Task: estimate the DFT (PBEsol) result for cubic WO3 (tungstia) [Pm-3m] (+1% biaxial strain in the (001) plane) (remark: without LO-TO splitting).
Answer: highest zone-center phonon frequency 559 cm⁻¹

Q: What does r2SCAN meta-GGA give for ZrSi3O8 [P3] (+1.6% uniaxial strain along [0001], other dimensions held)?
A: The energy relative to the unstrained cell is 2.104 meV/atom and the uniaxial stress, positive in tension is 2.643 GPa.

Q: What does r2SCAN meta-GGA give for hexagonal Ni3Ti3Ge2Si [P-6]?
A: The density of states within about 0.2 eV of the Fermi level is 0.564 states/eV per atom.

Measurements on unstrained HfO2 (phase not stated) find a smallest direct gap of 5.9 eV.
Q: What does HSEsol give for rutile hafnium(IV) oxide (+2.4% uniaxial strain along [100])?
A: The theoretical smallest direct gap is 5.486 eV.

Task: estimate the PBE+D3(BJ) result for rhombohedral ordered InSe0.5S0.5 [R3m] (+1.5% uniaxial strain along [0001]).
Answer: lattice constant a 3.952 Å, lattice constant c 24.90 Å, density 5.040 g/cm³, mean distance to the nearest neighbour 2.598 Å, shortest distance from S to its first shell of neighbours 2.555 Å and longest distance from S to its first shell of neighbours 2.555 Å

Task: estimate the CHGNet 0.3.0 (machine-learned potential) result for tetragonal Co6WTa [P4/mmm].
Answer: volume 11.9 Å³ per atom

Task: estimate the CHGNet 0.3.0+D3(BJ) (machine-learned potential) result for tetragonal ordered CdSe0.5S0.5 [P-4m2] (+1% uniaxial strain along [100]).
Answer: volume 26.9 Å³ per atom

Task: estimate the PET-OMat-S (machine-learned potential) result for cubic AlTi2O4 [Fd-3m] (at 9 GPa).
Answer: volume 10.0 Å³ per atom

Q: What does PET-OMAD-S (machine-learned potential) give for rhombohedral LiSbTe2 [R-3m]?
A: The volume is 27.3 Å³ per atom.

Q: What does DFT (PBEsol) give for trigonal Zn2Cd4S3Se3 [P3m1]?
A: The bulk modulus is 59 GPa.

Q: What does RPBE give for Sr2HfRuO6 [I4/m] (+2.4% uniaxial strain along [100], other dimensions held)?
A: The net magnetic moment is 0.20 μB per atom.

Q: What does PBE0@PBE give for an ultrathin sheet of HfNBr (hafnium nitride bromide) (+2% biaxial strain in its plane)?
A: The theoretical smallest direct gap is 3.781 eV.

When Pd (Fm-3m) is measured, the bulk modulus is 190 GPa (powder, X-ray diffraction in a diamond anvil cell to 80 GPa).
Task: estimate the EAM (force field) result for fcc palladium.
Answer: bulk modulus 196 GPa

Q: What does DFT (PBEsol) give for tetragonal ordered W0.75Mo0.25O3 [P4] (-0.5% biaxial strain in the (001) plane)?
A: The energy relative to the unstrained cell is 0.458 meV/atom and the mean in-plane stress, positive in tension is -0.738 GPa.

Task: estimate the PET-OMAD-S (machine-learned potential) result for cubic CoMo2 [Fm-3m].
Answer: volume 15.3 Å³ per atom

Task: estimate the DFT (PBEsol) result for an ultrathin sheet of PtSnSe4 (+2% biaxial strain in its plane).
Answer: energy relative to the unstrained cell 8.517 meV/atom and mean in-plane stress, positive in tension 1.616 N/m

Experimentally, Fe6ScGe6 (P6/mmm) has a volume of 13.66 Å³/atom (diffraction).
Q: What does r2SCAN meta-GGA give for hexagonal Fe6ScGe6 [P6/mmm] (spins ferromagnetic)?
A: The volume is 13.9 Å³ per atom.

Task: estimate the rev-vdW-DF2 result for orthorhombic ordered WSe0.5Te1.5 [Imm2].
Answer: volume 24.4 Å³ per atom

Q: What does DFT (PBEsol) give for orthorhombic K4Sb3 [Cmcm]?
A: The volume is 39.2 Å³ per atom.

Task: estimate the PET-OMat-S (machine-learned potential) result for hexagonal BiInAg4 [P-6m2] (at 8 GPa).
Answer: volume 19.5 Å³ per atom

Task: estimate the AM05 result for tetragonal ordered CoGa0.5Al0.5 [P4/mmm].
Answer: volume 11.4 Å³ per atom

Q: What does PBE+D3(BJ) give for CuAuClI [Pmm2]?
A: The lattice constant a is 3.940 Å, the lattice constant b is 3.957 Å, the density is 7.418 g/cm³ and the mean distance to the nearest neighbour is 2.660 Å.

Q: What does DFT (PBEsol) give for tetragonal CdHg2 [I4/mmm] (remark: doubtful)?
A: The mean Fermi velocity is 11.00 10⁵ m/s.

Q: What does DFT (PBE) give for orthorhombic InNiZr2Li [Cmmm] (+1% biaxial strain in the (001) plane)?
A: The volume is 18.7 Å³ per atom.